In7AlN3Sb5 (space group P3m1, #156) was studied in PBEsol, where its volume equals 26 Å³ per atom.

PbSi2N4 (space group Cc, #9) was studied in MACE-MPA-0 (machine-learned potential), where its volume equals 12 Å³ per atom.

Within LDA, Pb2CGe (space group R3m) is found to have a density of states at the Fermi level of 0.259 states/eV per atom.

rock-salt beryllium sulphide was studied in LDA, where its theoretical smallest direct gap equals 4.163 eV.

MnNi3 (space group Pm-3m, #221) (ε_biax = -0.8% in the (110) plane) was studied in LDA, where its volume equals 10 Å³ per atom. Experimentally, unstrained MnNi3 (Pm-3m) has a volume of 11.60 Å³/atom (diffraction).

Within PBEsol, Cs3BrI2 (space group C2/m) is found to have a formation energy of -1.8 eV per atom.

Within r2SCAN, Cd2Al3GaS8 (space group C2, #5) (ε_biax = +3% in the (010) plane) is found to have an electron effective mass of 0.26 electron masses.

BeO (beryllia) (space group P42/mnm, #136) (+2% biaxial strain in (001), no Poisson relaxation) was studied in PBEsol, where its lowest optical phonon at the zone centre (negative if imaginary) equals 191.2 cm⁻¹ and its mean electronic relative permittivity equals 3.051. Experimentally, unstrained BeO (P63mc) has an electronic permittivity of 3 (optical dielectric constant).

B20 PtAl (space group P213) was studied in vdW-DF-C09, where its volume equals 15 Å³ per atom.

Mg2GeZnO4 (space group R3m, #160) was studied in PBE, where its volume equals 11 Å³ per atom.

Within PBEsol, TaLiS2 (space group P63/mmc, #194) is found to have a volume of 18 Å³ per atom.

Fe3Co2Ni (space group P-3m1, #164) was studied in r2SCAN, where its density of states within about 0.2 eV of the Fermi level equals 1.136 states/eV per atom, its spin polarisation near the Fermi level equals -75.58 % and its largest spin moment on one atom equals 3.054 μB.

TaMoN2 (space group Pmm2, #25) was studied in PW91, where its density of states within about 0.2 eV of the Fermi level equals 0.399 states/eV per atom and its mean Fermi velocity equals 4.322 10⁵ m/s.

rock-salt aluminum arsenide (space group Fm-3m, #225) was studied in PBEsol, where its bulk modulus equals 90 GPa. Experimentally, AlAs (zincblende, F-43m) has a bulk modulus of 77 GPa.

Ge3Si (space group C2/m) (+2% uniaxial strain along [001]) was studied in LDA, where its volume equals 22 Å³ per atom.

Within PET-OMat-S (machine-learned potential), TaWMo2Si8 (space group Pmmm) (-0.75% biaxial strain in the (100) plane) is found to have a volume of 14 Å³ per atom.

HoCo6Ga6 (space group Immm, #71) was studied in PBE (remark: 4f levels left out), where its theoretical gap between filled and empty bands at the mesh's k-points, which can be wider than the band gap (0 if under 0.1 eV) equals 0.00 eV.

ordered In0.75Ga0.25N (space group P3m1, #156) was studied in LDA, where its volume equals 14 Å³ per atom.

CsLuTi2O6 (space group Amm2) (at 3 GPa) was studied in r2SCAN, where its electron effective mass equals 1.64 electron masses.

Within PBEsol, ordered Sc0.6Al0.4N (space group Immm, #71) is found to have a volume of 10 Å³ per atom.

Within PBE, ordered Si0.125Ge0.875 (space group P-43m, #215) is found to have a lattice constant a of 5.714 Å, a density of 4.776 g/cm³, a mean distance to the nearest neighbour of 2.458 Å, a shortest distance from Ge to its first shell of neighbours of 2.442 Å and a longest distance from Ge to its first shell of neighbours of 2.485 Å.

RbFeTe2 (space group C2/c, #15) (+1.5% biaxial strain in (100), no Poisson relaxation) was studied in PBE, where its magnetic moment equals 0.0 μB per atom.

Within PBEsol, ScCu3S3 (space group R-3, #148) is found to have a formation energy of -0.9 eV per atom.

PtSb (space group P63/mmc, #194) (initialized in the wurtzite phase) was studied in r2SCAN, where its energy relative to the P63/mmc structure equals 214.4 meV/atom.

body-centered cubic platinum was studied in PBE, where its volume equals 16 Å³ per atom. In experiments on Pt (Fm-3m), the volume is 15.08 Å³/atom (diffraction).

cubic hafnium dioxide was studied in MACE-MPA-0+D3(BJ) (machine-learned potential), where its volume equals 11 Å³ per atom. Measurements on it find a volume of 11.15 Å³/atom (diffraction).

SnSSe (space group P-3m1, #164) (ε_biax = -1.6% in the (0001) plane) was studied in LDA, where its volume equals 23 Å³ per atom.

Within PBE, NbVN2 (space group P3m1, #156) is found to have a density of states within about 0.2 eV of the Fermi level of 0.391 states/eV per atom.

Within SevenNet-l3i5 (machine-learned potential), SrMn2As2 (space group P-3m1, #164) (ε_biax = -1.6% in the (0001) plane) is found to have an energy relative to the unstrained cell of 3.723 meV/atom and a mean in-plane stress, positive in tension of -1.795 GPa.

LiAuO (space group Fddd) (-2.25% uniaxial strain along [100]) was studied in PBE, where its longest distance from Au to its first shell of neighbours equals 2.091 Å and its mean transverse strain equals 1.205 %.

VNbCN (space group P3m1) (+3% biaxial strain in the (11-20) plane) was studied in PBE, where its theoretical band gap equals 0.0 eV.

Within HSE03, ilmenite-type manganese metastannate (space group R-3, #148) is found to have a theoretical smallest direct gap of 2.177 eV and a largest spin moment on one atom of 4.570 μB.